Calculated properties

[CAM-B3LYP] chalcopyrite CdGeP2, single point on the r2SCAN geometry: calculated least direct gap = 4.04 eV [experiment: band gap = 1.8 eV]
[revPBE+D3] SrBi2O6 (space group P-31m): volume = 16 Å³ per atom [experiment: volume = 15.77 Å³/atom (diffraction)]
[PBE+D3] SnNiCu2 (space group Fm-3m, #225): energy of formation = 0.0 eV per atom [experiment: SnNiCu2 (alloy, Fm-3m): formation enthalpy = -56.39 kJ/mol (298 K, tin solution drop calorimetry)]
[MACE-MPA-0 (a learned potential that was trained on PBE), at its own relaxed structure and not DFT's] L12 Al3Sc: volume = 17 Å³ per atom
[HSEsol] Cs3Cu2I5 (space group Pnma): lattice constant a = 10.091 Å, lattice constant b = 11.551 Å, lattice constant c = 14.290 Å [experiment: a = 10.147, b = 11.675, c = 14.386 Å (diffraction, on the paper's own axes)]
[r2SCAN+D4] MnLiPO4 (space group Pnma, #62): volume = 11 Å³ per atom [experiment: volume = 10.81 Å³/atom (diffraction)]
[PBE0] Cs3As (space group P63cm): calculated least direct gap = 1.12 eV
[HSE06 with spin-orbit coupling] In2Li2GeSe6 (space group Cc, #9), geometry optimized at the r²SCAN+rVV10 level: calculated least direct gap = 2.08 eV [experiment: band gap = 2.3 eV]
[LDA] B2 RuSc: energy of formation = -0.5 eV per atom [experiment: formation enthalpy = -89 kJ/mol (powder, direct synthesis calorimetry)]
[r2SCAN0] CoB (space group Pnma, #62): lattice constant a = 5.123 Å, lattice constant b = 3.091 Å, lattice constant c = 3.899 Å [experiment: a = 5.25, b = 3.042, c = 3.956 Å (powder X-ray diffraction, on the paper's own axes)]
[r2SCAN0] chalcopyrite AlCuS2: volume = 18 Å³ per atom [experiment: volume = 18.38 Å³/atom (diffraction)]
[LAK] GaSb: isotropic shear modulus = 36.2 GPa, isotropic Young's modulus = 87.3 GPa, isotropic Poisson's ratio = 0.206, elastic constant C11 = 84.2 GPa, elastic constant C12 = 32.1 GPa, elastic constant C13 = 32.1 GPa [experiment: shear modulus = 35.4 GPa (zincblende, isotropic polycrystal average), Young's modulus = 76 GPa (sphalerite), Poisson's ratio = 0.3 (sphalerite), C11 = 88.3 GPa, C12 = 40.23 GPa (single crystal, 300 K)]